DFT results

Within DD-RSH-CAM with spin-orbit coupling, Ge4Se3S (P-1, triclinic) is found to have a calculated band gap of 1.39 eV. In the lab, GeS0.25Se0.75 (alloy, Pnma) shows a band gap of 1.27 eV (nanostructure, diffuse reflectance).
Sr4La5In5Ta2O24 (P-1, triclinic) was studied in r²SCAN, where its volume equals 14.2 Å³ per atom.
Lu15In4HfN20(01-15) surface (R3m, rhombohedral) was studied in r²SCAN, where its surface energy equals 1.25 J/m².
Within HSE, Na4Mg2Sn6B9N9Se16 (P3m1, trigonal) is found to have a calculated least direct gap of 1.08 eV.
Sc4Ti2Cu8Be12Zn3(1 0 1) surface (I4/mmm, tetragonal) was studied in r²SCAN, where its surface energy equals 2.06 J/m².
SnGeClF3 (P213, cubic) was studied in DD-r²SCANH with spin-orbit coupling, where its calculated band gap equals 5.82 eV.
Within the Wannier-Mott model (on r²SCAN's masses and permittivity), La2BiInO7 (P4122, tetragonal) (remark: by the Wannier-Mott model) is found to have a calculated binding energy of the exciton that the optical gap counts of 0.19 eV.
NiTiO3 (R3c) was studied in r²SCAN+U, where its density equals 5.08 g/cm³ and its energy above competing phases equals 10 meV/atom. Experiment gives NiTiO3 (hexagonal, R-3) a density of 5 g/cm³ (298 K).
Within r²SCAN, Sc2SbSe (Pnma, orthorhombic) is found to have a net moment of 0.00 μB per atom.
The (01-18) surface of Lu2Mg2NiCuBi4 (R3m) was studied in RPBE (remark: relaxed again to a volume 12% larger than its try's), where its adsorption energy of H by RPBE equals -0.22 eV.
Within r²SCAN, BaSrCeO4 (Pnma) is found to have a volume of 17.3 Å³ per atom.
Within r²SCAN, Na3Zr6N8(0001) surface (P-3m1, trigonal) is found to have a surface energy of 0.42 J/m².
zinc tin diphosphide (Cm, monoclinic) was studied in r²SCAN, where its volume equals 22.6 Å³ per atom.
Within r²SCAN, CaInGe2Te4 (R-3m, rhombohedral) is found to have an energy above competing phases of 142 meV/atom and a states at Fermi level of 0.37 per eV per atom.
KCuZrTeSe2 (Pnma) was studied in HSE, where its calculated band gap equals 0.58 eV.
Within r²SCAN, PrPdSb (P63/mmc) is found to have an energy of formation of -1.20 eV per atom.